Computed values

- PbGe2Si7 in R3m: GFN1-xTB (tight binding) bulk modulus B 67 GPa
- Cd3SSeTe in Imm2: PET-OMAD-S (machine-learned potential) bulk modulus B 50 GPa
- rock-salt CdTe in Fm-3m: PET-MAD-S 1.6 (machine-learned potential) bulk modulus B 50 GPa [experiment: bulk modulus 68.7 GPa (6-coordinate, high-pressure phase)]
- ordered CdS0.5Se0.5 in P4/mmm: PET-OMAD-S (machine-learned potential) bulk modulus B 73 GPa
- Mg2CdZn2Se5 in Imm2: DFT (PBEsol) bulk modulus B 55 GPa
- SrTiO3 (strontium titanium oxide) in P4mm: PBEsol+U (remark: doubtful) bulk modulus B 183 GPa [experiment: SrTiO3 (Pm-3m): bulk modulus 179 GPa]
- β-NiAl: EAM (force field) bulk modulus B 100 GPa [experiment: bulk modulus 158 GPa]
- Ti in Fm-3m: DFT-LDA bulk modulus B 122 GPa [experiment: Ti (P63/mmc): bulk modulus 105.1 GPa (isothermal)]